DFT results

LDA gives hexagonal ordered W0.5Mo0.5SSe in P-6m2 (remark: doubtful) an electron effective mass m* of 0.53 m_e.
PBE+D3(BJ) gives monoclinic TaScAs2Cl2 in P2/m a mean atomic volume of 20.4 Å^3/atom.
MEAM (force field) predicts that face-centered cubic Zr has a mean atomic volume of 23.3 Å^3/atom. In experiments on Zr (Im-3m), the volume is 23.72 Å³/atom (diffraction).
GGA-PBEsol gives orthorhombic TiSiO4 in Cmmm (+2% uniaxial strain along [001]) a computed Eg of 1.07 eV.
vdW-DF2 predicts that cubic ordered Rb0.5K0.5CdF3 in Fm-3m (remark: without LO-TO splitting) has a top zone-centre optical mode of 483 cm^-1.
GGA-PBE gives hexagonal ScN in P63mc (on the lattice of GaN) (remark: without LO-TO splitting) a top zone-centre optical mode of 708 cm^-1. Experiment gives ScN (Fm-3m) a highest zone-centre phonon of 340.7 cm⁻¹ (film, spectroscopic ellipsometry).
GGA-PBEsol predicts that tetragonal ordered Hf0.5Ti0.5O2 in P4/nbm has a mean atomic volume of 10.2 Å^3/atom.
GGA-PBE gives TiO2-B a mean atomic volume of 12.2 Å^3/atom. As measured, TiO2 (P42/mnm) has a volume of 10.39 Å³/atom (300 K, diffraction).
GGA-PBE gives orthorhombic WVN2 in Imm2 (-3% uniaxial strain along [100], other dimensions held) an electronic density of states near the Fermi level (within about 0.2 eV) of 0.495 states/eV per atom, a mean carrier speed at the Fermi energy of 4.183 10⁵ m/s, an energy relative to the unstrained structure of 19.50 meV per atom and a σ_uniaxial (tensile > 0) of -22.45 GPa.
LDA (VWN) predicts that tetragonal Al2AsN in P4/mmm has an electronic density of states near the Fermi level (within about 0.2 eV) of 0.171 states/eV per atom and a mean carrier speed at the Fermi energy of 3.741 10⁵ m/s.
MACE-MPA-0 (machine-learned potential) predicts that HfZr2SiO8 in Amm2 has a lowest zone-center optical phonon frequency (negative if imaginary) of -60.81 cm^-1.
GGA-PBEsol predicts that Pb7Bi4Se13 in C2/m (+1% uniaxial strain along [100], other dimensions held) has a hole conductivity effective mass (directional harmonic mean) of 1.578 m_e, an energy relative to the unstrained structure of 0.578 meV per atom and a σ_uniaxial (tensile > 0) of 0.681 GPa.
GGA-PBE predicts that orthorhombic GeHfO4 in Cmmm has a hole conductivity effective mass (directional harmonic mean) of 1.714 m_e, a polycrystalline shear modulus in the Voigt-Reuss-Hill approximation of 110.2 GPa, a VRH Young's modulus of 281.0 GPa, a Hill-averaged Poisson ratio of 0.274 and a longitudinal wave speed cL in a polycrystal of 6.768 km s⁻¹.
GGA-PBE gives trigonal ordered Mg0.5Zn0.5O in P3m1 (+1% biaxial strain in the (0001) plane) a mean atomic volume of 12.4 Å^3/atom.
HSE06@PBE predicts that trigonal ordered Si0.5Ge0.5 in P3m1 has a computed Eg (direct) of 0.778 eV.
rev-vdW-DF2 gives hexagonal ordered Mo0.5W0.5S2 in P-6m2 (+1.6% biaxial strain in the (0001) plane) a (0001) out-of-plane strain of -0.651 %.
GGA-PBE gives tetragonal Ti2LaKO6 in P4/mmm a unit cell dimension a of 3.933 Å, a unit-cell parameter c of 7.886 Å, a D_calc of 5.032 g/cm^3 and an average nearest-neighbor distance of 2.115 Å.
r²SCAN gives Sr2PbSnO6 in P4/mmm (at 5 GPa) a unit cell dimension a of 5.809 Å, a unit-cell parameter c of 4.106 Å, a D_calc of 7.158 g/cm^3, an average nearest-neighbor distance of 2.201 Å and an average distance from the Pb site to its 6 nearest neighbors of 2.084 Å.
Tersoff (force field) predicts that rhombohedral ordered Ge0.125Si0.875 in R3 (+1.12% shear strain between [1-100] and [0001]) has an energy relative to the unstrained structure of 0.290 meV per atom and a shearing stress of 0.447 GPa.
GGA-PBE gives gamma-VH2 an electronic density of states near the Fermi level (within about 0.2 eV) of 0.480 states/eV per atom and a mean carrier speed at the Fermi energy of 3.403 10⁵ m/s.
PET-OMat-S (machine-learned potential) predicts that hexagonal AlMn2P3 in P-6m2 (at 9 GPa) has a mean atomic volume of 13.0 Å^3/atom.
HSE06@PBE predicts that tetragonal ordered Ba0.5Ca0.5HfO3 in P4/mmm has a computed Eg of 5.46 eV.
HSE03 gives orthorhombic Sn2GaCuO6 in Pmm2 (on the lattice of CuInSn2O6) a net magnetization of 0.04 μB per atom.
GGA-PBEsol predicts that tetragonal CoCuSr2O6 in P4/mmm (+1% uniaxial strain along [100]) has an electronic density of states near the Fermi level (within about 0.2 eV) of 0.643 states/eV per atom, a spin polarization near the Fermi level of -62.24 %, a largest local magnetic moment (spin contribution) of 1.856 μ_B, an energy relative to the unstrained structure of 0.398 meV per atom and a σ_uniaxial (tensile > 0) of 1.450 GPa.
PBE0 gives monoclinic GaInScN3 in Cm a computed Eg of 3.23 eV.
MACE-MPA-0 (machine-learned potential) gives orthorhombic Al2Co in Cmcm (remark: doubtful: it relaxed to a cell whose proportions differ from the given one's by over 8%) a B0 of 146 GPa.
MACE-MPA-0+D3(BJ) (machine-learned potential) predicts that tetragonal SnSrBr4 in P4/nmm has a mean atomic volume of 32.0 Å^3/atom.
r2SCAN+rVV10 predicts that monoclinic ordered KTa0.5Nb0.5O3 in C2 has a formation enthalpy of -2.81 eV per atom.
LDA predicts that cubic Sn3CdTe4 in P-43m (remark: doubtful: it includes the strain energy of another functional's geometry) has a formation enthalpy of 0.04 eV per atom.
r²SCAN predicts that cubic PdSe in Fm-3m has an electronic density of states near the Fermi level (within about 0.2 eV) of 0.562 states/eV per atom, a mean carrier speed at the Fermi energy of 9.522 10⁵ m/s and a total-energy difference E − E_P42/m of 138.9 meV per atom.
r2SCAN+rVV10 gives Sn3Pb3C4Ge2 in P3m1 a formation enthalpy of 0.93 eV per atom.
WC predicts that tetragonal ZnIr2B2 in I4/mmm (-1.2% biaxial strain in the (001) plane) has an energy relative to the unstrained structure of 3.768 meV per atom.